First-principles data

C14 YOs2 (P63/mmc, #194), -3% biaxial strain in the (0001) plane | DFT (LDA) | mean density of states in a window of roughly ±0.4 eV centred on EF 0.741 states/eV per atom | strain energy Es 40.83 meV per atom | mean in-plane stress σ∥ (positive = tensile) -13.88 GPa
TaNb2VO10 (Pm, #6), -1% uniaxial strain along [010] | PET-MAD-S 1.6 (machine-learned potential) | V/N 13.4 Å³/atom
wurtzite BN, -0.75% biaxial strain in the (0001) plane | DFT (PBEsol) (remark: without LO-TO splitting) | highest-frequency Γ mode without LO–TO splitting 1127 cm⁻¹; vs lab value: unstrained BN (hexagonal layered (h-BN), P63/mmc): highest zone-centre phonon = 1365 cm⁻¹ (powder, Raman spectroscopy)
Sr2TiSnO6 (I4/m), +1% biaxial strain in the (001) plane | PET-MAD-S 1.6 (machine-learned potential) | strain energy Es 2.321 meV per atom | mean in-plane stress σ∥ (positive = tensile) 2.920 GPa